DFT results

crystal; space group; case; theory; remark; result; experiment
ferroelectric TaLiO₃; R3c; -; MACE-MPA-0 (machine-learned potential); -; "shear modulus (Hill average) 83.36 GPa; Young's modulus (Hill average) 202.3 GPa; elastic constant C11 217.6 GPa; elastic constant C12 48.08 GPa; elastic constant C13 73.44 GPa; elastic constant C33 239.8 GPa"; shear modulus = 92.02 GPa (trigonal, 298 K, Hill average of single-crystal elastic constants), Young's modulus = 200 GPa (approximate value), C11 = 228 GPa (single crystal), C12 = 47 GPa (single crystal, 298 K, constant field), C13 = 81.2 GPa (trigonal, single crystal), C33 = 275 GPa (trigonal, single crystal, constant electric field)
rhombohedral NdKO₂; R-3m; -; PBE; -; "lattice constant a 3.625 Å; lattice constant c 18.79 Å; density 5.018 g/cm³; mean distance to the nearest neighbour 2.517 Å; shortest distance between two atoms 2.403 Å"; a = 3.59, c = 18.65 Å (α-NaFeO2 type, X-ray powder diffraction), density = 5.15 g/cm³ (α-NaFeO2 type, powder, directly measured, not X-ray density)
tetragonal ordered Sc₀.₅Ga₀.₅N; P4/mmm; -; r2SCAN+rVV10; -; calculated band gap 0.00 eV; -
Ga2GeSiO7; Cm; (010) surface, 4.1 Å film; PBE; doubtful: it includes the strain energy of another functional's geometry; surface energy 1.35 J/m²; -
T2-Al₂MgC₂(10-11); -; 7.9 Å film; r²SCAN; -; ionization energy 3.65 eV; -
tetragonal ThSbTe(100); P4/nmm; 10.9 Å film; PBEsol; -; density of states within about 0.2 eV of the Fermi level 0.638 states/eV per atom; -
rhombohedral PdNi; R-3m; -; PBE; -; magnetic moment 0.53 μB per atom; -
Sb4SeTe5; C2/m; (010) surface, 8.5 Å film; PBE+D3(BJ); -; ionization energy 4.53 eV; -
orthorhombic ordered Hf₀.₅Ti₁.₅N; Pmn2₁; -; r²SCAN; -; formation energy -1.45 eV per atom; -
orthorhombic ordered Al₀.₅Ga₀.₅P₀.₅As₀.₅(010); Pmc2₁; 13.6 Å film; PBEsol; -; ionization energy 5.16 eV; -
NiMn; P4/mmm; -; r2SCAN+rVV10; -; largest spin moment on one atom 3.302 μB; -
Mo2S3Se; P3m1; neutral Se-on-Mo antisite (next to 3 S and 3 Se), 24-atom cell, from the pure elements; PBE+D3(BJ); -; formation energy 5.86 eV; -
rh-In₂O₃(0001); -; 9.7 Å film; HSE06; -; electron affinity 4.68 eV; In2O3 (Ia-3): electron affinity = 4.5 eV
monoclinic Sn₂MgO₃; P2₁/m; Au atom occupying a Mg lattice site (Au_{Mg}), 1 in 4; LAK; -; "calculated widest gap near the Fermi level 0.959 eV; calculated gap between filled and empty levels 0.959 eV"; -
tetragonal WTa₂; P4/mmm; Hf atom occupying a Ta lattice site (Hf_{Ta}) (next to 8 Ta), 1 in 16; r²SCAN; -; "lattice constant a 3.251 Å; lattice constant c 9.895 Å; mean distance from the doped site to its 8 nearest neighbours 2.914 Å; change in volume per atom 0.801 %"; -
orthorhombic CuTe; -; nanosheet, 4 layers; r2SCAN+D3(BJ); -; "mean distance to the nearest neighbour 2.583 Å; height between the outermost atoms 24.91 Å; mean spacing of the layers 7.029 Å"; -
trigonal Ga₆P₃As₂Sb; P3m1; neutral Ga-on-P antisite (Ga_{P}) (site 2 of 3), 36-atom cell; PBE; -; "mean outward shift of the defect site's first shell of neighbours 0.021 Å; largest shift of a host atom 0.042 Å"; -
GaCsS₂-mC16; -; neutral Cs vacancy (V_{Cs}), 32-atom cell, from the pure elements; PET-OMat-S+D3(BJ) (machine-learned potential); -; formation energy 3.41 eV; -
ZrO₂; -; film, in (100) orientation,, about 7 Å thick, with Se for the outermost O; HSE06@PBE; doubtful: the step to a band edge, which was taken from another method's bands, may not hold here; electron affinity 4.58 eV; -
PbSnSe2; R-3m; (11-20) surface, 4.3 Å film; PBE; -; surface energy 0.15 J/m²; -
orthorhombic NiPdGe; Pmn2₁; neutral Pd vacancy (V_{Pd}) (site 2 of 2), 24-atom cell; PBEsol; -; density of states within about 0.4 eV of the Fermi level 0.433 states/eV per atom; -
zinc blende GaAs(110); F-43m; 8.2 Å film; PBE; -; "mean distance to the nearest neighbour 2.470 Å; distance between the film's outermost nuclei 6.616 Å; shortest distance between two atoms 2.456 Å"; -
rhombohedral ordered CoGe₀.₂₅Si₀.₇₅; R3; neutral Si-on-Ge antisite (Si_{Ge}), 32-atom cell, from the pure elements; LDA; doubtful: it includes the strain energy of another functional's geometry; formation energy -0.77 eV; -
ZnSiN2; R3m; B substituting for Si, 1 in 7; PET-MAD-S 1.6 (machine-learned potential); -; substitution energy 1.75 eV; -
tetragonal BiPb; P4/mmm; -; SevenNet-l3i5 (machine-learned potential); -; formation energy 0.03 eV per atom; -
trigonal In₂GaP₂Bi; P3m1; Se atom occupying a P lattice site (Se_{P}) (next to 1 Ga and 3 In), under -1% of biaxial strain in the (0001) plane (on the ordered crystal's own axes), 12.5% Se; PBEsol; -; density of states within about 0.4 eV of the Fermi level 0.190 states/eV per atom; -
tetragonal ordered Mg₀.₅Cd₀.₅F₂; P4/mmm; -; HSE06@PBE; -; calculated band gap 6.04 eV; -
YScN2; P4/mmm; (110) surface, 11.8 Å film; HSE03; -; electron affinity 2.79 eV; -
MgSc2S4; Fd-3m; neutral Sc-on-Mg antisite, 28-atom cell; r²SCAN; -; "mean outward shift of the defect site's first shell of neighbours 0.002 Å; largest shift of a host atom 0.046 Å"; -
β-GaSe; P63/mmc; sheet, 3 layers; HSE06; -; calculated band gap 2.06 eV; GaSe (P63/mmc): optical gap = 3.3 eV (nanostructure, 1 layer, cathodoluminescence)
tetragonal InYN₂; P4/nmm; -; PBEsol; -; calculated smallest direct gap 0.682 eV; -
chalcopyrite CuInSe2; I-42d; (110) surface, 8.2 Å film; PBEsol+D3(BJ); doubtful: it includes the strain energy of another functional's geometry; surface energy 0.68 J/m²; -